DFT results

We ran PBE+U on Rb2V2Al2O7 in P1 and found that its magnetic moment per atom is 0.31 μ_B/atom.
When MgCd2SnO4 in Amm2 (-1% uniaxial strain along [010]) is calculated with r2SCAN+D3(BJ), the maximum first-shell Mg–neighbour separation r_max is 2.040 Å and the mean transverse normal strain is 0.261 %.
When ordered Ga0.5Al0.5As in P3m1 (-2% biaxial strain in the (0001) plane) is calculated with SevenNet-0+D3(BJ) (machine-learned potential), the mean atomic volume is 22.3 A^3/atom.
We ran MACE-MPA-0 (machine-learned potential) on NaAg2PS4 in I-42m (-3.6% uniaxial strain along [001], other dimensions held) and found that its strain energy Es is 3.873 meV per atom and its uniaxial stress (+ tensile, − compressive) is -1.518 GPa.
When an atomically thin sheet of ordered MoS1.5Se0.5 (+1.2% biaxial strain in its plane) is calculated with DFT-LDA (remark: doubtful), the conduction band minimum below the vacuum level is 4.89 eV.
When Li2Mn3GaO8 in R-3m (+2.25% shear strain between [11-20] and [0001]) is calculated with DFT (PBEsol), the magnetic moment per atom is 0.57 μ_B/atom.
We ran DFT (PBE) on VSiC2 in P3m1 (remark: doubtful: it includes the strain energy of another functional's geometry) and found that its formation energy from the elements is 0.03 eV atom⁻¹.
When Mo3Ir in Pmm2 (on the lattice of Ru3Ir) is calculated with DFT (PBE), the D(E) averaged from about 0.2 eV below to about 0.2 eV above EF is 1.016 states/eV per atom.
When an atomically thin sheet of SnGeS2Se2 is calculated with PW91, the computed minimum vertical band gap is 0.461 eV.
When ordered Sc0.25Al0.75N in Pm-3m (+2% uniaxial strain along [110]) is calculated with r2SCAN0, the computed minimum vertical band gap is 4.369 eV.
When wurtzite InN in P63mc is calculated with DFT (PBEsol), the C44 is 47.78 GPa, the Poisson's ratio (Voigt–Reuss–Hill average) is 0.327, the Vickers hardness HV from an empirical formula is 8.141 GPa, the longitudinal acoustic velocity (polycrystalline average) is 5.496 km/s, the transverse sound velocity vt of the polycrystalline aggregate is 2.787 km/s and the θD from the mean sound velocity is 373.7 K. In experiments on InN (P63mc), the Vickers hardness is 11.2 GPa and the Debye temperature is 660 K (calorimetric, fit over narrow temperature range, heat capacity Debye fit). In experiments on InN (P63mc), the C44 is 55 GPa (film, grazing-incidence inelastic x-ray scattering).
We ran DFT (PBEsol) on cubic perovskite cesium calcium bromide in Pm-3m and found that its Poisson's ratio (Voigt–Reuss–Hill average) is 0.274, its longitudinal acoustic velocity (polycrystalline average) is 3.164 km/s, its transverse sound velocity vt of the polycrystalline aggregate is 1.765 km/s and its θD from the mean sound velocity is 177.2 K.
We ran DFT (PBE) on MgSiO3 in R3c (+1.2% biaxial strain in the (0001) plane) and found that its minimum optical phonon frequency ω_min at the Γ point (imaginary modes negative) is 260.8 1/cm, its direction-averaged optical dielectric constant is 3.405, its directionally averaged long-wavelength refractive index is 1.845 and its birefringence (ne − no) is 0.003. Experiment gives unstrained MgSiO3 (Pbca) an electronic permittivity of 2.66 (along c, 60 K, polarised infrared reflectance). Experiment gives unstrained MgSiO3 (clinoenstatite) a refractive index of 1.66 (at 589 nm, single value). Experiment gives unstrained MgSiO3 (enstatite, Pbca) a size of the birefringence of 0.009 (single crystal, at 589 nm, natural mineral, gamma minus alpha).
When 4H-silicon carbide in P63mc (+2% biaxial strain in the (11-20) plane, other dimensions held) is calculated with DFT (r2SCAN), the computed minimum vertical band gap is 3.616 eV. As measured, unstrained SiC (3C, F-43m) has a smallest direct gap of 6.0 eV (298 K).
We ran HSE06@PBE on Cd2Zn2SeSTe2 in P3m1 and found that its computed minimum vertical band gap is 1.496 eV.
We ran DFT (PBE) on PtCuSn2 in Pnnm (-1.5% biaxial strain in the (001) plane) (remark: doubtful) and found that its mean in-plane normal stress in the tension-positive convention is -2.456 GPa.